Calculated properties

## Fe2LaC2 in I4/mmm
DFT-PBEsol results
density of electronic states g(E) within roughly 0.2 eV on either side of the Fermi level: 0.680 states/eV per atom
Hill-averaged shear modulus G_H: 90.88 GPa
VRH Young's modulus: 231.4 GPa
c11: 313.6 GPa
c12: 96.12 GPa
c13: 118.6 GPa

## Cd3PbS4 in Cm, biaxially strained by +3% in the (100) plane
MACE-MPA-0 (machine-learned potential) results
E_strain: 8.145 meV atom⁻¹
average in-plane stress (tensile positive): 1.422 GPa

## orthorhombic platinum monogermanide
r2SCAN+SOC results
cell volume per atom: 16.4 Å³/atom
experimental value: volume = 16.08 Å³/atom (diffraction)

## RuBaSb in P4/nmm
DFT-PBEsol results
c33: 31.23 GPa
c44: 13.43 GPa
Poisson's ratio (Hill): 0.234
speed of sound (longitudinal, polycrystalline): 3.125 km/s
transverse elastic wave velocity in the polycrystal: 1.841 km/s
Debye temperature from elastic wave velocities: 202.3 K

## MgAs2 in I4122
DFT (r2SCAN) results
hole effective mass (harmonic mean over directions): 0.327 m_0

## Zn4S2SeTe in I-4
PET-MAD-S 1.6 (machine-learned potential) results
K_0: 63 GPa

## PbCdO3 in R-3
SevenNet-0 (machine-learned potential) results
c44: 26.53 GPa
Poisson's ratio (Hill): 0.357
speed of sound (longitudinal, polycrystalline): 4.290 km/s
transverse elastic wave velocity in the polycrystal: 2.020 km/s
Debye temperature from elastic wave velocities: 276.1 K

## Sc6O in P-31m, at 1 GPa
hybrid DFT (HSE06) results
remark: without LO-TO splitting
highest optical phonon frequency at Γ: 350 cm-1

## Y4Te3S4 in C2/m
PET-MAD-S 1.6 (machine-learned potential) results
remark: without LO-TO splitting
highest optical phonon frequency at Γ: 318 cm-1

## AlCsH2 in Cmcm
LAK results
hole effective mass (harmonic mean over directions): 0.332 m_0

## MgY2SiN4 in I-42m
r2SCAN+D3(BJ)-ATM results
electron effective mass m*: 0.31 m_0

## Ir2ZnTe4 in Fd-3m
DFT-PBEsol results
lowest zone-centre optic mode frequency (negative when imaginary): 67.06 cm-1
n_e − n_o: 0.000

## TaHf3O in Pm-3m, uniaxially strained by +1.5% along [110]
DFT-PBEsol results
cell volume per atom: 17.2 Å³/atom

## AlBF4 in I-42m
DD-RSH-CAM results
theoretical minimum direct band gap: 7.105 eV

## SnPb2S2Se in P3m1
optPBE-vdW results
K_0: 43 GPa

## RuV5Si2 in P-4m2, using the V5RuGe2 cell parameters
DFT-PBEsol results
density of electronic states g(E) within roughly 0.2 eV on either side of the Fermi level: 0.530 states/eV per atom